r²SCAN+rVV10 predicts that BaLaAlO$_4$ in P2$_1$2$_1$2$_1$ has a V/N of 14.8 Å3/atom.
r²SCAN predicts that Ni2Se in Cmcm has a bulk modulus B of 35 GPa.
r²SCAN gives CaCuBi in P6$_3$/mmc a ΔE$_f$ of -0.57 eV atom⁻¹.
r²SCAN gives monoclinic HfO$_2$ a theoretical density of 10.14 g/cm3, a formation energy ΔE$_{cp}$ relative to the most competing phases of -394 meV/atom and a cohesive energy of 7.85 eV atom⁻¹. When it is measured, the density is 10050 kg/m³ (monoclinic) and the cohesive energy is 7.81 eV per atom (monoclinic, atomization enthalpy at 298 K, thermochemical cycle).
r²SCAN+rVV10 predicts that Sc$_4$SbTe$_4$ in C2/m has a V/N of 27.6 Å3/atom.
r²SCAN+U gives CdCrIO$_6$ in P312 a bulk modulus B of 129 GPa.
HSE06 predicts that TiO$_2$ in P2$_1$/m has a theoretical minimum direct band gap of 4.04 eV. In experiments on TiO2 (anatase, I41/amd), the smallest direct gap is 3.5 eV.
HSE06 gives Sc$_6$ReO$_{12}$ in R$\bar{3}$ a theoretical minimum direct band gap of 1.77 eV.
PBEsol predicts that alpha-Co$_3$Sn$_2$ (wavelength: 555, thickness: 200) has a color coordinate b* of 5, a chroma C* of 5, a solar absorptivity of a planar surface of 45 %, a visible light transmittance of a film 200 nm thick of 0.00 %, a hyperbolic window width ΔE of 0.00 eV and a difference in reflectivity between polarization directions at a wavelength of 555 nm of 7 points.
r²SCAN, from the Fermi surface predicts that B32 LiAl has an average Drude plasma frequency of 2.64 eV.
r²SCAN+rVV10 predicts that BaZnCl$_4$ in Pbcn has a V/N of 27.9 Å3/atom. When it is measured, the volume is 28.37 Å³/atom (diffraction).
r²SCAN predicts that CdIn$_4$Sb$_4$Se in R3m has a theoretical band gap of 0.00 eV.
linear response in r²SCAN predicts that alpha′-Ag$_3$In has a total EPC strength of 0.36.
r²SCAN0 gives Ba$_3$GeO$_5$ in I4/mcm (remark: without LO-TO splitting) a maximum zone-center phonon frequency (no LO-TO splitting) of 792 1/cm.
r²SCAN+U, with HSE06's ε∞ predicts that NiGeO$_2$ in P1 has a static ε$_r$ of 18.0.
time-dependent r²SCAN gives YbC6 in P63/mmc an energy loss at the strongest EEL peak by time-dependent density functional theory of 23.4 eV.